Calculations on LiCoPdF6 (P4_2nm, tetragonal) with r2SCAN yield a density of 4.56 g/cm^3 and an atomization energy per atom of 3.90 eV/atom.
Calculations on K2Ag3I5 (P3m1, trigonal) with r²SCAN+rVV10 yield a calculated bandgap of 1.94 eV.
With PBEsol, we obtain for RbNaPb2Se3 (P-1, triclinic) a density of 5.87 g/cm^3.
With r2SCAN, we obtain for Gd2Nb3N5 (P63/mmc) a bulk modulus of 256 GPa.
With r2SCAN, we obtain for Cs2KMnF6 (I4/mmm, tetragonal) (remark: the magnetic order is undecided) a net magnetic moment μ of 0.40 μ_B/atom.
Calculations on KCr2SbO6 (P6_322, hexagonal) with r2SCAN yield a calculated bandgap of 1.49 eV.
With r²SCAN+rVV10, we obtain for Ge2SiO6 (Cm, monoclinic) a volume of 10.8 A^3/atom.
With r2SCAN, we obtain for ScMgCuHg (P4/nmm, tetragonal) (ISPIN = 1) a modulus of elasticity in shear of 37 GPa and an elastic modulus of 96 GPa.
With PBE, we obtain for Mn3Ge (P6_3/mmc, hexagonal) a maximum on-site magnetic moment of 1.88 μB, a saturation magnetization of 0.00 T, an abs((N_↑ − N_↓)/(N_↑ + N_↓)) at EF of 0.0 % and a min(E_non-FM) − EFM of -73 meV per magnetic atom. Experimentally, it has an ordered moment of 2 μB (hexagonal, for Mn, neutron diffraction). Experimentally, Mn3Ge (D0_22, I4/mmm) has a saturation magnetisation of 0.09 T (298 K).
With r2SCAN, we obtain for Zn2Os(CN)6 (P-31m, trigonal) a formation energy from the elements of 0.10 eV/atom.
Calculations on CaPd2Tl (P6_3/mmc, hexagonal) with PBE yield a net magnetic moment μ of 0.00 μ_B/atom.
Calculations on RbAgNi2F6 (P4/mmm, tetragonal) with r²SCAN+U yield a net magnetic moment μ of 0.00 μ_B/atom.
With PBE, we obtain for Rb2CdO2 (Pbcn, orthorhombic) a calculated minimum vertical gap between the valence and conduction bands of 1.37 eV.
With PBE, we obtain for TaNb2Sn (Ama2, orthorhombic) a modulus of elasticity in shear of 31 GPa and an elastic modulus of 88 GPa.
Calculations on Ir2O3 (diiridium trioxide) (Pbcn, orthorhombic) with r2SCAN yield a volume of 10.5 A^3/atom.
Calculations on VI3 (vanadium(III) iodide) (P-1, triclinic) with r²SCANh yield an electronic band gap (r2SCANh hybrid meta-GGA) of 1.33 eV and an Eg,dir − Eg (r2SCANh) of 0.02 eV. Experimentally, VI3 (phase not stated) has a band gap of 0.6 eV (bulk).
With r²SCAN+rVV10, we obtain for Na2CuAuO4 (P2/c) a volume of 12.2 A^3/atom.
With HSE06, on the structure from r²SCAN, of the electrons alone, at long wavelengths, we obtain for NaB2CN (Pmma, orthorhombic) a n (HSE06) of 2.121 and a birefringence at the HSE06 level of 0.629.
With r2SCAN, we obtain for YbHgSn (P63mc) a density of 10.60 g/cm^3, a signed distance to the hull of all other phases (positive above) of -41 meV per atom, an atomization energy per atom of 2.50 eV/atom and a D(EF) of 0.23 per eV per atom.
Calculations on U8C7As4 (P2/m, monoclinic) with r2SCAN yield a maximum on-site magnetic moment of 2.01 μB, a saturation magnetization of 0.00 T, an abs((N_↑ − N_↓)/(N_↑ + N_↓)) at EF of 0.0 % and a min(E_non-FM) − EFM of -41 meV per magnetic atom.
Calculations on Li2CoCl4 (Cmmm) with r²SCAN+rVV10 yield a net magnetic moment μ of 0.00 μ_B/atom. Experiment gives it a saturation moment per atom of 0.34 μB (powder, in a saturating field, 2.5 K, SQUID magnetisation at 70 kOe).
Calculations on ZnSO4 (zinc(II) sulfate) (P3_121, trigonal) with r2SCAN yield a bulk modulus of 31 GPa.
Calculations on double perovskite Cs2InSbBr6 with r2SCAN yield a net magnetic moment μ of 0.00 μ_B/atom.
With mBJ, we obtain for Cs2NaAs7 (P21) a calculated mBJ band gap indirectness (E_dir − Eg) of 0.00 eV.